Compound	Space group	lab value	Method	Remark	Result
monoclinic Na3Mn2S4	C2/c, no. 15	-	r2SCAN	-	maximum on-site magnetic moment 3.78 μ_B; μ_0M_s 0.00 T; absolute spin polarisation at the Fermi level 0.0 %; energetic preference for ferromagnetism over the lowest-lying alternative ordering -110 meV per magnetic atom
tetragonal K2MoCl4	P4/mmm, no. 123	-	HSEsol	-	maximum on-site magnetic moment 0.74 μ_B; μ_0M_s 0.00 T
CoFeTeO6	P42nm	-	r2SCAN+U	-	maximum on-site magnetic moment 3.99 μ_B; μ_0M_s 0.12 T; energetic preference for ferromagnetism over the lowest-lying alternative ordering -95 meV per magnetic atom
Co5Ga3	Pbam	-	r2SCAN	the magnetic order is undecided	maximum on-site magnetic moment 1.90 μ_B; μ_0M_s 0.86 T; absolute spin polarisation at the Fermi level 55 %; energetic preference for ferromagnetism over the lowest-lying alternative ordering 0.0 meV per magnetic atom
tetragonal K4NiO4	I-4, no. 82	-	r2SCAN	-	maximum on-site magnetic moment 1.98 μ_B; μ_0M_s 0.00 T; energetic preference for ferromagnetism over the lowest-lying alternative ordering -19 meV per magnetic atom
rhombohedral Fe2(NH3)2N3H3	R32, no. 155	-	r2SCAN	-	maximum on-site magnetic moment 3.34 μ_B; μ_0M_s 0.00 T; energetic preference for ferromagnetism over the lowest-lying alternative ordering -563 meV per magnetic atom
cubic Zn3MnSe4	P-43m, no. 215	-	r2SCAN+rVV10	-	maximum on-site magnetic moment 4.26 μ_B; μ_0M_s 0.00 T; energetic preference for ferromagnetism over the lowest-lying alternative ordering -11 meV per magnetic atom
hexagonal Sc3In	P63/mmc	ordered moment = 0.051 μB (for Sc, magnetisation), saturation moment per atom = 0.045 μB (hexagonal)	r2SCAN	-	maximum on-site magnetic moment 0.46 μ_B; μ_0M_s 0.24 T; absolute spin polarisation at the Fermi level 80 %